Computed values

SOGGA predicts that GeO2 (space group I4/m) has a V/N of 11.4 Å³ per atom. Experimentally, GeO2 (P42/mnm) has a volume of 9.20 Å³/atom (diffraction).

LDA predicts that ScAgS2 (space group P-3m1) has a lowest ω_opt(Γ) (< 0 if imaginary) of 59.20 cm-1.

SevenNet-l3i5 (machine-learned potential) predicts that rhombohedral CdBi4Sb4Se (space group No. 160) (remark: without LO-TO splitting) has a highest-frequency Γ mode without LO–TO splitting of 178 cm-1.

PET-OMat-S+D3(BJ) (machine-learned potential) predicts that ScSb3SeTe5 (space group Pm) has a Voigt–Reuss–Hill shear modulus of 18.63 GPa, a Hill Young's modulus E_H of 47.28 GPa and a Poisson's ratio (Hill) of 0.269.

PBEsol gives CaCu2AlS4 (space group I-42m) a V/N of 18.1 Å³ per atom.

PET-MAD-S 1.6 (machine-learned potential) predicts that trigonal Ga2AlN2As (space group No. 156) has a V/N of 14.1 Å³ per atom.

PBEsol gives moganite (SiO2) (space group No. 15) ((100)-plane biaxial strain: +3%) (remark: without LO-TO splitting) a highest-frequency Γ mode without LO–TO splitting of 1177 cm-1. In experiments on unstrained SiO2 (P42/mnm), the highest zone-centre phonon is 966.2 cm⁻¹ (Raman).

r²SCAN+D3(BJ) predicts that TeSe3O8 (space group Ama2) (-3% uniaxial strain along [010]) has a longest Se bond length in the first coordination shell of 1.811 Å and a strain averaged over the two transverse directions of 0.799 %.

HSE06 gives trigonal BeZn5Te6 (space group No. 156) a calculated energy gap of 2.44 eV.

PBEsol predicts that monoclinic Ba4S3O (space group No. 12) has an E_form of -2.15 eV per atom.

HSE06 gives triclinic ordered Mo0.5W0.5O3 (space group No. 2) an E_form of -1.99 eV per atom.

r2SCAN predicts that monoclinic NbMoSi4 (space group No. 12) (P = 3 GPa) has a lowest ω_opt(Γ) (< 0 if imaginary) of 203.2 cm-1.

vdW-DF2 gives Cd5S2Se3 (space group R3m) (+1% biaxial strain in the (0001) plane) (remark: doubtful: the gap is so narrow that the bands may be crossed or inverted) a calculated energy gap of 0.12 eV.

PBEsol gives cubic TiAuGa (space group No. 216) (remark: doubtful) an orientationally averaged effective hole mass (harmonic average) of 0.923 m₀.

PBEsol+DMFT predicts that δ-Ni2Al3 (space group P-3m1) has a calculated energy gap of 0.00 eV.

r2SCAN gives tetragonal Zr2TiC3 (space group No. 139) a phonon-limited basal-plane resistivity at room temperature of 30.31 μΩ cm, a phonon-limited electrical resistivity ρ_c at room temperature of 25.69 μΩ cm, a total EPC strength λ of 0.247 and an electron MFP at room temperature of 13.72 nm.

r2SCAN predicts that orthorhombic Cd2Zn3S2Se3 (space group No. 44) has a total (electronic + ionic) dielectric constant of 9.6.

WC gives tetragonal KAuC2 (space group No. 131) ((001)-plane biaxial strain: -2.4%) a calculated E_g^dir of 1.822 eV.

r2SCAN predicts that tetragonal Au2HgGeTe4 (space group No. 121) (+0.5% uniaxial strain parallel to [100]) (remark: without LO-TO splitting) has a highest-frequency Γ mode without LO–TO splitting of 206 cm-1.

HSE06 gives face-centered cubic Zn a density of states within about 0.2 eV of the Fermi energy of 0.287 states/eV per atom and an average band velocity magnitude at E_F of 15.50 10⁵ m/s.

PET-OMat-S (machine-learned potential) predicts that tetragonal Ti4WGa3 (space group No. 123) has a V/N of 15.9 Å³ per atom.

HSE06 predicts that rhombohedral LaNiZnSi (space group No. 160) (at the lattice parameters of LaNiZnAl) has a density of states within about 0.2 eV of the Fermi energy of 0.554 states/eV per atom and an average band velocity magnitude at E_F of 4.699 10⁵ m/s.

BEEF-vdW predicts that tetragonal HfZrCu (space group No. 123) has a V/N of 19.3 Å³ per atom.

r²SCAN+SOC predicts that Ta2AlC MAX phase (space group P63/mmc) (+1.2% biaxial strain in the (10-10) plane) has a density of states within about 0.2 eV of the Fermi energy of 0.335 states/eV per atom, an E_strained − E_unstrained of 4.708 meV atom⁻¹ and an avg. in-plane stress (+ = tension) of 4.474 GPa.

PET-OMAD-S (machine-learned potential) gives Ta4WMoAg2 (space group Amm2) a V/N of 16.9 Å³ per atom.

SevenNet-0 (machine-learned potential) predicts that HfSiC2 (space group R3m) (remark: doubtful: the cell is unstable against strain in DFT) has a Voigt–Reuss–Hill shear modulus of 63.76 GPa, a Hill Young's modulus E_H of 171.6 GPa, an elastic stiffness constant C11 of 320.5 GPa, an elastic stiffness constant C12 of 143.2 GPa, an elastic stiffness constant C13 of 116.2 GPa and an elastic stiffness constant C33 of 280.4 GPa.

WC gives cubic MgPt6Cu (space group No. 225) (remark: doubtful) a density of states within about 0.2 eV of the Fermi energy of 0.822 states/eV per atom.

DD-RSH-CAM gives monoclinic NO2 (P = 4 GPa) a calculated E_g^dir of 6.612 eV.

LDA predicts that rhombohedral BaPdNiGa (space group No. 160) has a calculated energy gap of 0.00 eV.

N12 gives monoclinic Sc2AlInO6 (space group No. 14) a calculated energy gap of 4.51 eV.

r2SCAN gives monoclinic Ag2InGaSe2Te2 (space group No. 5) ((001)-plane biaxial strain: +2%) an E_strained − E_unstrained of 5.376 meV atom⁻¹ and an avg. in-plane stress (+ = tension) of 1.458 GPa.

MACE-MPA-0+D3(BJ) (machine-learned potential) predicts that tetragonal K4Sr4AsPBi2 (space group No. 107) has a V/N of 38.2 Å³ per atom.